{"compound": "GaAlAsBi", "space_group": "R3m", "system": "zinc-on-gallium substitution, site fraction 1/7", "method": "PBEsol", "lattice constant a [Å]": 4.200, "lattice constant c [Å]": 21.12, "mean distance from the doped site to its 4 nearest neighbours [Å]": 2.577, "change in volume per atom [%]": -0.768}
{"compound": "TaAs₂", "space_group": "C2/m", "method": "PBE", "lattice constant a [Å]": 9.445, "lattice constant b [Å]": 3.421, "lattice constant c [Å]": 7.842, "density [g/cm³]": 9.982, "mean distance to the nearest neighbour [Å]": 2.625, "β of the conventional cell [°]": 119.7, "measured": "a = 9.338, b = 3.385, c = 7.757 Å (monoclinic NbAs2-type, single crystal, 300 K, single-crystal X-ray diffraction, on the paper's own axes), density 10.34 g/cm³ (NbAs2 type, X-ray density, X-ray diffraction)"}
{"compound": "α-Si₃N₄", "space_group": "P31c", "method": "PBE", "lattice constant a [Å]": 7.834, "lattice constant c [Å]": 5.678, "measured": "a = 7.75, c = 5.62 Å (α)"}
{"compound": "Hf3Rh3Si2Ge", "space_group": "P3", "system": "As substituting for Si (next to 3 Hf and 6 Rh), 1 in 6", "method": "PBEsol", "lattice constant a [Å]": 6.479, "lattice constant c [Å]": 3.871, "mean distance from the doped site to its 9 nearest neighbours [Å]": 2.620, "change in volume per atom [%]": 0.618}
{"compound": "CdZn₁₁", "space_group": "Pmm2", "method": "PBE", "lattice constant a [Å]": 2.804, "lattice constant b [Å]": 13.83, "lattice constant c [Å]": 4.859}
{"compound": "NaAlSTe", "space_group": "Pmm2", "system": "As substituting for Te, 1 in 8", "method": "r²SCAN", "lattice constant a [Å]": 3.811, "lattice constant b [Å]": 4.169, "lattice constant c [Å]": 6.950, "mean distance from the doped site to its 2 nearest neighbours [Å]": 2.433, "change in volume per atom [%]": -1.745}
{"compound": "Rb₃CuO₂", "space_group": "P2₁/c", "system": "barium-on-rubidium substitution (site 2 of 3), site fraction 1/12", "method": "PBEsol", "lattice constant a [Å]": 6.877, "lattice constant b [Å]": 9.553, "lattice constant c [Å]": 9.598, "mean distance from the doped site to its 3 nearest neighbours [Å]": 2.612, "change in volume per atom [%]": 3.371}
{"compound": "Ta2O5", "space_group": "Pmmn", "system": "Cl substituting for O (site 3 of 3), 2.5% Cl", "method": "PBEsol", "lattice constant a [Å]": 3.852, "lattice constant b [Å]": 13.18, "lattice constant c [Å]": 3.845, "mean distance from the doped site to its 2 nearest neighbours [Å]": 2.454, "change in volume per atom [%]": 1.141}
{"compound": "PdNiSi₄", "space_group": "R3̄m", "method": "PBEsol", "lattice constant a [Å]": 3.941, "lattice constant c [Å]": 19.38}
{"compound": "TiTaCN", "space_group": "R3m", "method": "PBEsol", "lattice constant a [Å]": 3.066, "lattice constant c [Å]": 15.08, "density [g/cm³]": 10.34, "mean distance to the nearest neighbour [Å]": 2.150, "shortest distance between two atoms [Å]": 2.119}
{"compound": "InGaAlSb3", "space_group": "P3m1", "system": "Cd substituting for In, under +1% of biaxial strain in the (0001) plane (on the ordered crystal's own axes), 1 in 4", "method": "PBE", "lattice constant a [Å]": 4.548, "lattice constant c [Å]": 10.98, "mean distance from the doped site to its 4 nearest neighbours [Å]": 2.819, "change in volume per atom [%]": 0.216}
{"compound": "ordered Sc₀.₆In₀.₄N", "space_group": "C2/m", "system": "hafnium-on-scandium substitution (site 1 of 2), site fraction 1/9", "method": "PBEsol", "lattice constant a [Å]": 10.62, "lattice constant b [Å]": 3.228, "lattice constant c [Å]": 7.898, "mean distance from the doped site to its 6 nearest neighbours [Å]": 2.215, "change in volume per atom [%]": 0.224}